PdCoNi6 [R-3m] (at 10 GPa) was studied in PBEsol, where its unit-cell edge length a equals 3.912 angstrom, its lattice parameter c equals 19.23 angstrom, its theoretical density equals 10.12 g/cc, its mean nearest-neighbour distance equals 2.340 angstrom, its smallest first-neighbour distance of nickel equals 2.307 angstrom and its longest Ni–neighbour distance in the first coordination sphere equals 2.885 angstrom.
Within PBE, a free-standing 2D crystal of WNbS4 is found to have a N(E) within ~0.2 eV of EF of 0.454 states/eV per atom.
Within r2SCAN, SrNa2GeS4 [I-42m] (uniaxial strain ∥ [001]: +3%) is found to have a calculated band gap of 2.90 eV. As measured, unstrained SrNa2GeS4 (trigonal) has a band gap of 3.8 eV.
low-temperature Sn2Ni3 ((001) in-plane biaxial strain of +1%) was studied in PBEsol, where its unit-cell edge length a equals 7.131 angstrom, its b-axis length equals 5.199 angstrom, its lattice parameter c equals 8.000 angstrom, its theoretical density equals 9.262 g/cc, its mean nearest-neighbour distance equals 2.519 angstrom and its smallest first-neighbour distance of nickel equals 2.483 angstrom. In the lab, Sn2Ni3 (Pnma) shows a = 7.121, b = 5.193, c = 8.145 Å (powder XRD, on the paper's own axes).
PTaF8 [Cmmm] (at 1.5 GPa) was studied in PBE+D3(BJ), where its unit-cell edge length a equals 5.765 angstrom, its b-axis length equals 7.296 angstrom, its lattice parameter c equals 6.714 angstrom, its theoretical density equals 4.280 g/cc, its mean nearest-neighbour distance equals 1.847 angstrom and its ⟨dNN⟩ (P site, 2-fold coordination) equals 1.664 angstrom.
Within LDA, MoSeTe [P-6m2] is found to have a calculated lowest direct band-gap energy E_dir of 0.691 eV.
Within MACE-MPA-0 (machine-learned potential), Ru3PtNi8 [C2/m] is found to have a lowest zone-center optical phonon frequency (negative if imaginary) of 82.21 cm-1.
Si2GeN4 [P21/m] (uniaxial strain ∥ [010]: +1%) was studied in PBEsol, where its unit-cell edge length a equals 7.725 angstrom, its b-axis length equals 2.995 angstrom, its lattice parameter c equals 7.757 angstrom, its theoretical density equals 3.934 g/cc, its mean nearest-neighbour distance equals 1.750 angstrom and its smallest first-neighbour distance of germanium equals 1.824 angstrom.
Within PET-OMat-S (machine-learned potential), TaV3N4 [R-3m] is found to have an average volume per atom of 9.3 Å^3/atom.
Within PET-OMat-S (machine-learned potential), ThRu2Ga2 [I4/mmm] is found to have a lowest zone-center optical phonon frequency (negative if imaginary) of 73.63 cm-1.
ordered In0.25Ga0.75Te [P3m1] was studied in SCAN, where its calculated lowest direct band-gap energy E_dir equals 0.648 eV.
Ag3CuI4 [R-3m] was studied in PBE, where its theoretical density equals 6.688 g/cc, its mean nearest-neighbour distance equals 3.006 angstrom, its unit-cell edge length a equals 4.262 angstrom, its lattice parameter c equals 42.37 angstrom and its ⟨dNN⟩ (I site, 6-fold coordination) equals 3.030 angstrom.
Ti2ZrHfO8 [Pmm2] was studied in PBE+D3(BJ), where its unit-cell edge length a equals 3.470 angstrom, its b-axis length equals 3.510 angstrom, its lattice parameter c equals 10.36 angstrom, its theoretical density equals 6.495 g/cc and its mean nearest-neighbour distance equals 1.984 angstrom.
ordered Hf0.25Zr0.75N [P-6m2] was studied in WC (remark: doubtful: the k-mesh, or the interpolation on it, may be too coarse), where its N(E) within ~0.2 eV of EF equals 0.282 states/eV per atom.
Within LDA, ZnMnS2 [Cm] is found to have a maximum site-projected spin moment of 4.302 μ_B.
cubic perovskite TaRbO3 was studied in GW (G0W0 from PBE), where its calculated band gap equals 2.98 eV.
Within PBE, CdZn4S5 [P3m1] (-2% biaxial strain in the (0001) plane) is found to have a CBM effective mass of 0.22 m₀.
NaCl-type SmO was studied in PBEsol, where its magnetic moment equals 2.94 μB/atom.
MoWS3Se [P3m1] was studied in LDA, where its calculated lowest direct band-gap energy E_dir equals 1.091 eV.
Within r2SCAN, hexagonal close-packed Li is found to have an average volume per atom of 21.1 Å^3/atom. As measured, Li (P63/mmc) has a volume of 21.34 Å³/atom (78 K, diffraction).
Within r2SCAN+rVV10, PtP2SnSe6 [C2] (under uniaxial strain of +1% in the [001] direction, other dimensions fixed) is found to have a calculated lowest direct band-gap energy E_dir of 0.884 eV.
Within PBEsol, Ti7CN6 [R-3m] (uniaxial strain ∥ [1-100]: -2.4%) is found to have an average volume per atom of 9.3 Å^3/atom.
Within SevenNet-0+D3(BJ) (machine-learned potential), PbBaF4 [P4/nmm] is found to have an average volume per atom of 17.7 Å^3/atom.
NiPt2Co [Pmmm] ((001) in-plane biaxial strain of -1.5%) was studied in LDA, where its magnetic moment equals 0.73 μB/atom.